GeSi3C3Sn [C2], B substituting for C (site 4 of 4), 1 in 12 / r2SCAN meta-GGA / lattice parameter along the a axis 10.73 Å / lattice parameter b 4.824 Å / cell parameter along the c axis 9.586 Å / average bond length at the dopant site (4 nearest neighbors) 2.080 Å / atomic volume change ΔΩ/Ω0 1.281 %
CaZnSbH [No. 160], (11-20)-oriented surface, t_film = 6.4 Å / mBEEF (remark: doubtful: it includes the strain energy of another functional's geometry) / specific surface energy 0.50 J m⁻²
Ba2IrAgN [No. 123] / r2SCAN meta-GGA / near-Fermi-level density of states (DOS, window half-width ≈ 0.4 eV) 0.376 states/eV per atom
Fe5Si3 [No. 193] / r2SCAN meta-GGA / near-Fermi-level density of states (DOS, window half-width ≈ 0.4 eV) 0.701 states/eV per atom / spin polarisation in the vicinity of the Fermi level -60.85 % / largest local spin magnetic moment μ_spin 2.317 Bohr magnetons; vs experiment: ordered moment 1.55 μB (Mn5Si3 type, for Fe, other of two inequivalent Fe sites)
TiRh2Al [I4/mmm], (100) surface, 8.2 Å film / HISS / work function 4.37 eV
ZrV3C4 [No. 166], (11-20)-oriented surface, t_film = 6.0 Å / r2SCAN meta-GGA / near-Fermi-level density of states (DOS, window half-width ≈ 0.2 eV) 0.508 states/eV per atom
AlSb [P42/mnm] / DFT (PBEsol) / volume per atom 30.9 Å^3/atom; vs experiment: AlSb (F-43m): volume 28.86 Å³/atom (diffraction)
Al7P6As [No. 44], neutral missing P atom (VP) (site 1 of 3), 28-atom simulation cell, with respect to the elemental phases / r2SCAN meta-GGA / defect formation enthalpy ΔHf 4.55 eV
Rh8Pt3 [No. 12] / r2SCAN meta-GGA / lattice parameter along the a axis 8.588 Å / lattice parameter b 3.837 Å / cell parameter along the c axis 9.781 Å
YScAl4 [No. 216], substitutional Mg on the Sc site (MgSc), 1 out of 8 / HSE06 hybrid DFT / substitutional energy 1.48 eV
Hf2ZrVN4 [No. 160], (11-20)-oriented surface, t_film = 6.3 Å / HSE06 hybrid DFT (remark: doubtful: it includes the strain energy of another functional's geometry) / specific surface energy 2.56 J m⁻²
Cu4ZnCdPb2Te8 [No. 38] / DFT (PBEsol) / density ρ 6.548 g cm⁻³ / mean nearest-neighbor separation 2.620 Å / lattice parameter along the a axis 8.747 Å / lattice parameter b 8.750 Å / cell parameter along the c axis 12.37 Å / average nearest-neighbor distance around Cd (CN = 4) 2.799 Å
Ti2PdSi2 [No. 127], neutral Si-on-Ti antisite defect (SiTi), supercell size: 30 atoms / OFR2 / near-Fermi-level density of states (DOS, window half-width ≈ 0.4 eV) 0.594 states/eV per atom
Ca2AuGa [No. 123] / DFT (PBEsol) (remark: without LO-TO splitting) / ω_max(Γ) 198 1/cm
Sc3Pt2, (10-10)-oriented film, around 12 angstroms thick, outermost platinum swapped out for nickel / DFT (PBEsol) / mean nearest-neighbor separation 2.615 Å / vertical height h between the lowest and highest atoms 10.03 Å / nearest-neighbour separation between a substitutional atom and the host film 2.488 Å
Ta4Ru3Al [No. 123], (110)-oriented surface, t_film = 6.3 Å / HSEsol / work function 4.55 eV